Within r2SCAN-L, rhombohedral Tl4SnSe8 in R3m (on the lattice of In4SnSe8) is found to have a calculated energy band gap of 0.00 eV.
Experiment gives unstrained LiO (P63/mmc) an optical gap of 3.0 eV (powder, 295 K, UV/Vis diffuse reflectance). hexagonal LiO in P63/mmc (-1.5% uniaxial strain along [1-100]) was studied in DD-r2SCANH, where its calculated energy band gap equals 6.59 eV.
tetragonal MgSc2SiN4 in I-42m was studied in DSH, where its calculated energy band gap equals 4.19 eV.
Within TASK, tetragonal ordered Mg0.4Hg0.6Te in I-4m2 is found to have a calculated energy band gap of 1.07 eV.